Simulation summary

Fe2TiO5 (ferric titanate) (space group Cc) was studied in r2SCAN+rVV10, where its volume equals 10.3 Å³ per atom. In experiments on Fe2TiO5 (C2/c), the volume is 10.43 Å³/atom (diffraction). Within DFT-PBE, Rb2Ni3S4 (space group Fmmm) is found to have a volume of 23.4 Å³ per atom. NaCaScO3 (space group C2) was studied in DFT (r2SCAN), where its volume equals 12.1 Å³ per atom. Within r2SCAN+U, FeAsO4 (ferric arsenate) (space group I-4) is found to have a volume of 17.8 Å³ per atom. In the lab, FeAsO4 (P21/c) shows a volume of 12.36 Å³/atom (diffraction). Li3NbS4 (space group P-43m) was studied in DFT (r2SCAN), where its volume equals 27.9 Å³ per atom. Within DFT (r2SCAN), Li2HgGeSe4 (space group Pc) is found to have a volume of 25.1 Å³ per atom. Within r2SCAN+rVV10, Cd2AsI2 (space group P21/c) is found to have a volume of 30.7 Å³ per atom. CaGeF6 (space group R-3) (nonmagnetic calculation) was studied in DFT (r2SCAN), where its volume equals 14.3 Å³ per atom. Within rev-vdW-DF2, TeBr2 (space group P21/c) is found to have a volume of 32.7 Å³ per atom. Y3V2N6 (space group I4/mmm) was studied in DFT-PBE, where its volume equals 12.3 Å³ per atom. RbBaLuF6 (space group P-6) was studied in DFT (r2SCAN), where its volume equals 15.2 Å³ per atom. RaBa3Nb2O9 (space group P3) was studied in DFT-PBEsol, where its volume equals 16.6 Å³ per atom. Within DFT (r2SCAN), MnCrSe2Br (space group Pnma) is found to have a volume of 22.7 Å³ per atom. Ti3Si4Sb2 (space group Cmcm) was studied in DFT-PBE, where its volume equals 16.8 Å³ per atom. MnSbS (space group P21/c) was studied in DFT-PBE, where its volume equals 17.6 Å³ per atom. Within r2SCANh, TeO2 (tellurium dioxide) (space group P3121) is found to have a volume of 15.7 Å³ per atom. In experiments on TeO2 (P41212), the volume is 14.70 Å³/atom (diffraction).